When ZrS1.5Se0.5 (alloy, P-3m1) is measured, the ionisation energy is 6.74 eV ((001) face, photoemission threshold). r2SCAN+rVV10 gives a (100)-oriented surface of Zr$_{2}$SeS$_{3}$ [C2/m] (Se termination above 3 S, from the bulk band edges) an ionization potential (IP) of 6.38 eV.
r²SCAN gives a neutral Au vacancy defect in AuSn [Pnma] (Au-rich chemical potentials) a formation energy before relaxation of 0.89 eV.
HSE gives a (100)-oriented surface of orthorhombic strontium hafnate [Pnma] (2 O termination above SrO, from the bulk band edges) an EA of 1.45 eV.
r2SCAN with HSE06 band edges predicts that Mg_{Y} in W2CuYO8 [P-1] (remark: further charges may be stable) has an unpaired-electron count n$_{unp}$ at a net charge of 0 of 1 and an unpaired-electron count n$_{unp}$ at a net charge of -1 of 0.00.
HSE gives a vacancy of O next to a vacancy of Ti in anatase TiO2 [I41/amd] (remark: the host may rearrange around v_O–v_Ti(+2); a lower state of v_O–v_Ti(+2) may be missing) a magnetic moment (q = +2) of 0 μB.
r²SCAN gives aluminum dissolved at low concentration in V$_{3}$Ni [Pm-3n] (remark: it replaces Ni) a dissolution enthalpy under solute-saturated conditions of 0.38 eV and a relaxation volume ΔV$_{rel}$ of 3.5 Å³ per solute atom.
PBE0 gives a complex of F at the O position and Hf at the Al position in α-alumina (remark: some electrons of F_O–Hf_Al(-3) may be the host's own; some electrons of F_O–Hf_Al(-4) may be the host's own) a transition level ε(3-/4-) measured from the VBM of 8.32 eV.
HSE gives a (101)-oriented surface of olivine-type LiMgAsO$_{4}$ (a half-occupied layer of Li termination above 2 O, from the bulk band edges) an ionization potential (IP) of 7.41 eV.
r²SCAN predicts that a (10-10)-oriented surface of ScHfAu$_{2}$Ga$_{2}$ [P-6m2] (a half-occupied layer of Au termination above 2 Ga and, on the other side, a half-occupied layer of Au termination above ScHf) has a mean surface excess energy per unit area of 1.75 J/m² and a mean tensile surface stress τ (in-plane average) of 2.1 N/m.
r²SCAN gives Zr5Os4Ag [P4/mmm] an E$_{form}$ of -0.50 eV/atom.
PBE0 gives a complex of Ga at the Sn position and Ga at the Sn position in rutile tin dioxide [P4$_{2}$/mnm] a binding energy of the complex (positive if bound) for (Ga$_{Sn}$–Ga$_{Sn}$)$^{0}$ formed from Ga$_{Sn}^{0}$ + Ga$_{Sn}^{0}$ of 0.34 eV, a binding energy of the complex (positive if bound) for (Ga$_{Sn}$–Ga$_{Sn}$)$^{-}$ formed from Ga$_{Sn}^{-}$ + Ga$_{Sn}^{0}$ of 0.38 eV and a binding energy of the complex (positive if bound) for (Ga$_{Sn}$–Ga$_{Sn}$)$^{2-}$ formed from Ga$_{Sn}^{-}$ + Ga$_{Sn}^{-}$ of -0.38 eV.
r2SCAN+rVV10 gives a (110)-oriented surface of Cu$_{2}$ZnSnTe$_{3}$Se [Cm] (a half-occupied layer of Zn termination above Te) a mean surface excess energy per unit area of 0.56 J/m² and a mean tensile surface stress τ (in-plane average) of 0.0 N/m.
r²SCAN gives a (11-3)-oriented surface of double perovskite La$_{2}$MgIrO$_{6}$ (O termination above 3 O, from the bulk band edges) an ionization potential (IP) of 4.76 eV.
r²SCAN gives a (010)-oriented surface of Sr$_{5}$Nb$_{5}$O$_{17}$ [Pnnm] (O termination above Sr) an E$_{surf}$ of 0.48 J/m².
r2SCAN+rVV10 with HSE06 band edges gives a S vacancy defect in Ag$_{2}$In$_{2}$Te$_{3}$S [C2] (growth conditions giving the lowest defect formation energy) a defect formation energy at mid-gap of 1.09 eV.
r²SCAN predicts that the (11-20) surface of Ta2V3Si [P63/mmc] (ending in half a plane of V over Ta2VSi) has a direction-averaged surface stress (tensile positive) of 2.7 N/m.